## AsFeO6ReSr (R3)
DFT-PBE results
magnetic moment per atom: 0.20 μB per atom

## Mn2Fe2CoNi3 (P4mm), at 20 GPa
DFT-PBEsol results
remark: doubtful
magnetic moment per atom: 0.80 μB per atom

## CaCu5-type Co5La
DFT-PBEsol results
magnetic moment per atom: 1.16 μB per atom
experiment: net moment = 1.41 μB/atom (at 4.2 K, by magnetisation measurements)

## ilmenite-type manganese(II) titanate, (0001) plane strained biaxially by -1.5%
AM05 results
magnetic moment per atom: 0.00 μB per atom